Computed values

## Al3P2As (space group P3m1)
PET-MAD-S 1.6 (machine-learned potential) results
wavenumber of the lowest-lying optical phonon at the Brillouin zone centre (negative if imaginary): 80.36 cm-1

## 2H-WSSe (space group P63mc), +1.5% shear strain between [1-100] and [11-20]
GW (G0W0@PBE) results
computed lowest direct bandgap: 2.188 eV
lab value: WSSe (alloy, P63/mmc): optical gap 1.77 eV (1 layer, micro-photoluminescence peak)

## Ag4AsBr (space group R-3m)
MS2 results
remark: doubtful: it includes the strain energy of another functional's geometry
ΔEf: 0.12 eV atom⁻¹

## TaNbCN (space group P-6m2), -2% equibiaxial strain in (0001)
PET-MAD-S 1.6 (machine-learned potential) results
energy relative to the unstrained structure: 15.94 meV atom⁻¹
avg. in-plane stress (+ = tension): -11.72 GPa

## ZrSe2 (zirconium(IV) selenide), 2D sheet, uniaxially strained in-plane by +6%, normal to a shortest lattice vector, remaining dimensions unchanged
DFT-PBEsol results
wavenumber of the lowest-lying optical phonon at the Brillouin zone centre (negative if imaginary): 94.81 cm-1

## rock-salt SnS (space group Fm-3m)
DFT (r2SCAN) results
compression modulus: 60 GPa
lab value: SnS (Pnma): bulk modulus 38.68 GPa (polycrystal, 97% dense, ultrasonic speeds)

## titanium(IV) oxide (anatase), +1.2% equibiaxial strain in (001)
DFT-PBE results
lattice constant a: 3.848 angstrom
lattice parameter c: 9.549 angstrom
ρ_calc: 3.751 g/cc
avg. NN distance rNN: 1.965 angstrom
shortest Ti–neighbor distance in the first coordination shell: 1.965 angstrom
maximum distance from Ti to its first-shell neighbors: 1.991 angstrom
lab value: unstrained TiO2 (anatase, I41/amd): a = 3.786 Å (298 K), density 3.8 g/cm³ (specific gravity)

## TiNb2TaC4 (space group P2/m), +3.6% [010] uniaxial strain
DFT (r2SCAN) results
remark: without LO-TO splitting
maximum zone-center phonon frequency (no LO-TO splitting): 715 cm-1

## Ba3SrTa2O9 (space group P-3m1), -0.8% equibiaxial strain in (11-20)
DFT (r2SCAN) results
me*: 0.71 m₀

## beta-H2NiO2
rSCAN results
maximum atom-resolved spin moment: 1.659 μB
lab value: ordered moment 2 μB (beta, brucite type, powder, for Ni, neutron diffraction)

## SrMgCuP2 (space group P3m1)
RPBE results
computed band-gap energy: 0.00 eV

## rutile SnO2 (space group P42/mnm), +3% uniaxial strain along [001]
DFT (r2SCAN) results
energy relative to the unstrained structure: 10.35 meV atom⁻¹
σ (uniaxial, tension positive): 9.107 GPa